Computed values

r²SCAN run on KNa2VO4 in P21/m finished: volume = 15 Å³ per atom
perturbation theory (r2SCAN) run on In3AsTe3 in R3m, temperature: 300, bands: hse06, carriers: holes, doping: 19 finished: electronic permittivity, as AMSET was given it = 9.8
r2SCAN+rVV10 run on KAsF6 in R-3 finished: volume = 13 Å³ per atom [experiment: volume = 14.17 Å³/atom (291 K, diffraction)]
r2SCAN with spin-orbit coupling run on Li3LaSbAs in P2/m finished: spin splitting at the valence edge in r2SCAN = 0.000 meV, Rashba coefficient of the valence edge in r2SCAN = 0.00 eV Å, spin splitting at the conduction edge in r2SCAN = 0.000 meV, Rashba coefficient of the conduction edge in r2SCAN = 0.00 eV Å, valley splitting of the valence edge in r2SCAN = 0.000 meV
r2SCAN+rVV10 run on Na2BaP2 in I4/mmm finished: net magnetic moment = 0.0 μB per atom
r2SCAN+rVV10 run on Tl2Ge2Te3 in C2 finished: net magnetic moment = 0.0 μB per atom
rev-vdW-DF2 run on Tl2IBr in Pmma finished: net magnetic moment = 0.0 μB per atom
r²SCAN run on TlNbO4 in P2/c finished: density = 7.80 g/cm³, cohesive energy = 5.35 eV/atom
HSE06 run on Hg2MoTe2O8 in C2/c finished: computed band gap = 4.4 eV
r²SCAN run on Cs3AuHg in R3c, wavelength: 633, thickness: 200 finished: least plasma energy over polarisations = 1.18 eV, width of the clear window above the lowest plasmon = 0.00 eV, reflectance at 633 nm = 34 %, plasmonic quality −ε1/ε2 at 633 nm = 0.41, lightness L* = 50, redness a* = 19
DD-r2SCANH with spin-orbit coupling run on LiSnP in R3m finished: computed band gap = 1.1 eV
PBEsol, quasi-harmonic to first order run on SmPaC2 in R-3m finished: mean linear thermal expansion at 300 K by PBEsol = 6.8 10⁻⁶/K, mean linear thermal expansion from 300 to 1000 K by PBEsol = 7.2 10⁻⁶/K, mean Grüneisen parameter at 300 K by PBEsol = 1.37, thermal pressure coefficient at 300 K by PBEsol = 3.01 MPa/K
DD-r2SCANH with spin-orbit coupling run on laurite (RuS2) finished: excess of the least direct gap over the band gap by DD-r2SCANH = 0.30 eV
r2SCAN+rVV10 run on Na2Sc2Sb2O in I4/mmm finished: density = 4.22 g/cm³, energy above competing phases = 23 meV/atom, cohesive energy = 4.29 eV/atom, states at Fermi level = 0.05 per eV per atom
r²SCAN run on Na2PtH2 in Fdd2 finished: net magnetic moment = 0.0 μB per atom
r²SCAN run on AgAlSnSe4 in I-4 finished: formation energy = -0.6 eV per atom